First-principles data

PET-OMAD-S (machine-learned potential) predicts that CaZn$_5$ (P6/mmm, hexagonal) has a volume per atom of 16.7 Å³ per atom.

PBEsol gives InTe (Fm-3m) (-2% biaxial strain in the (111) plane) a volume per atom of 28.7 Å³ per atom. Measurements on unstrained InTe (Fm-3m) find a volume of 29.22 Å³/atom (diffraction).

WC predicts that zincblende ZnTe (+1% biaxial strain in (001), no Poisson relaxation) has an effective mass of electrons of 0.08 m_e. As measured, unstrained ZnTe (F-43m) has an electron mass of 0.12 m_e (weighted average over directions).

GW (G₀W₀@PBE) predicts that zinc-blende BP (F-43m) (+1.12% shear strain between [110] and [001]) has a calculated bandgap energy of 1.86 eV. Measurements on unstrained BP (F-43m) find a band gap of 2.1 eV (indirect).

PBEsol predicts that B1 ScS (+2.4% strain along the [001] axis, no transverse cell relaxation) (remark: doubtful) has a room-temperature resistivity of 39.3 micro-ohm cm. When unstrained ScS (Fm-3m) is measured, the resistivity is 20 μΩ cm (300 K).

LDA predicts that CsK2Sb (Fm-3m) (at 1.5 GPa) has a calculated bandgap energy of 1.29 eV. In the lab, CsK2Sb (cubic, Fm-3m) shows a band gap of 1.0 eV (p-type photocathode).

PBE predicts that TiTa2NbN4 (I-4m2) has a DOS near E$_F$ (about ±0.2 eV) of 0.452 states/eV per atom.

r2SCAN predicts that α-Sn (Fd-3m) (+4.5% biaxial strain in the (001) plane, other dimensions held) has a mean distance to the closest neighbouring atom of 2.930 angstrom, a shortest Sn–neighbor distance in the first coordination shell of 2.930 angstrom and a largest Sn–ligand distance in the first coordination shell of 2.930 angstrom.

GLLB-SC predicts that TiSiC$_2$ (P3m1, trigonal) has an orientationally averaged effective hole mass (harmonic average) of 0.531 m_e.

PBEsol predicts that ScNi$_2$Si$_2$ (Fmmm, orthorhombic) has a volume per atom of 13.6 Å³ per atom.

revPBE predicts that L12 ZrIr$_3$ (Pm$\bar{3}$m, cubic) (remark: without LO-TO splitting) has a highest optical phonon frequency at Γ of 202 1/cm.

PBE gives Ti$_2$CGa MAX phase (P6$_3$/mmc, hexagonal) a volume per atom of 13.8 Å³ per atom.

r2SCAN gives HfTaTi$_2$N$_4$ (I$\bar{4}$m2, tetragonal) a calculated bandgap energy of 0.00 eV.

BLYP gives ordered Sc$_{0.5}$Al$_{0.5}$N (C2/m, monoclinic) an effective mass of electrons of 0.63 m_e.

WC gives vacancy-ordered double perovskite Rb$_2$TiCl$_6$ (Fm$\bar{3}$m, cubic) (remark: doubtful) an orientationally averaged effective hole mass (harmonic average) of 1.779 m_e.

LDA gives wurtzite GaN (ε_[0001] = -1%, uniaxial) a volume per atom of 11.1 Å³ per atom. As measured, unstrained GaN (P63mc) has a volume of 11.52 Å³/atom (diffraction).

PBEsol predicts that rocksalt CaTe (Fm$\bar{3}$m, cubic) (at 6 GPa) (remark: without LO-TO splitting) has a highest optical phonon frequency at Γ of 204 1/cm.

LDA predicts that Ir$_2$CuAl (P4/mmm, tetragonal) has a DOS near E$_F$ (about ±0.2 eV) of 0.926 states/eV per atom, an average electron speed at the Fermi level of 3.122 10⁵ m/s, an arithmetic mean of the Voigt and Reuss shear moduli of 111.3 GPa, a Young's modulus (Voigt–Reuss–Hill average) of 293.8 GPa, an elastic stiffness coefficient c$_{11}$ of 458.2 GPa and an elastic stiffness coefficient c$_{12}$ of 134.5 GPa.

BKS (force field) predicts that stishovite (SiO$_2$) (P4$_2$/mnm, tetragonal) (ε_[110] = +1%, uniaxial) has a strain energy per atom of 1.447 meV/atom and a uniaxial normal stress (compression negative) of 6.005 GPa.

PBEsol gives Heusler TiRu2Al (Fm-3m) (on the lattice of WRu2Al) a room-temperature resistivity of 23.9 micro-ohm cm.

r2SCAN predicts that YSi$_2$ (R$\bar{3}$m, rhombohedral) has a ρ$_{0λ}$ along c of 26.77 10⁻¹⁶ Ω m².

PBEsol gives zincblende AlAs (F$\bar{4}$3m, cubic) a formation enthalpy of -0.44 eV/atom. In the lab, it shows a formation enthalpy of -116.3 kJ/mol, or -0.6027 eV/atom (zincblende, 300 K).

PET-OMat-S (machine-learned potential) predicts that Na$_2$ZnGe (F$\bar{4}$3m, cubic) has an elastic stiffness coefficient c$_{11}$ of 48.80 GPa, an elastic stiffness coefficient c$_{12}$ of 21.21 GPa and an elastic stiffness coefficient c$_{44}$ of -8.94 GPa.

PBEsol predicts that fluorite-type PtGa$_2$ (Fm$\bar{3}$m, cubic) has a volume per atom of 17.3 Å³ per atom. Experiment gives it a volume of 17.21 Å³/atom (diffraction).

GW (G₀W₀@LDA) gives perovskite KZnF$_3$ a calculated bandgap energy of 7.77 eV.

PET-OMAD-S (machine-learned potential) predicts that Au$_2$AgIn (P3m1, trigonal) (remark: without LO-TO splitting) has a highest optical phonon frequency at Γ of 167 1/cm.

PET-OMat-S (machine-learned potential) gives tetragonal YC2 (I4/mmm) a minimum optical phonon frequency ω$_{min}$ at the Γ point (imaginary modes negative) of 316.9 1/cm.

PBEsol gives L12 ScPt$_3$ (Pm$\bar{3}$m, cubic) (ε_[001] = +4.5%, uniaxial) a volume per atom of 15.7 Å³ per atom. Experimentally, unstrained ScPt3 (Pm-3m) has a volume of 15.45 Å³/atom (diffraction).

GFN1-xTB (tight binding) predicts that 6H-SiC (P6$_3$mc, hexagonal) (ε_[0001] = +1.5%, uniaxial) has an effective mass of electrons of 0.62 m_e. Experimentally, unstrained SiC (6H, P63mc) has an electron mass of 0.69 m_e.

PET-MAD-S 1.6 (machine-learned potential) predicts that antifluorite Mg2Sn (Fm-3m) (+3% biaxial strain in the (001) plane) has a minimum optical phonon frequency ω$_{min}$ at the Γ point (imaginary modes negative) of 171.5 1/cm.

PBEsol gives HfTa$_2$C$_3$ (P$\bar{3}$m1, trigonal) a mass per unit volume of 14.09 g/cm3, a mean distance to the closest neighbouring atom of 2.237 angstrom, a unit-cell edge length a of 3.175 angstrom, a lattice parameter c of 7.779 angstrom and an average distance from the Hf site to its 6 nearest neighbors of 2.282 angstrom.

PBE predicts that calcite CaCO3 (R-3c) (at 5 GPa) has an orientationally averaged effective hole mass (harmonic average) of 2.441 m_e.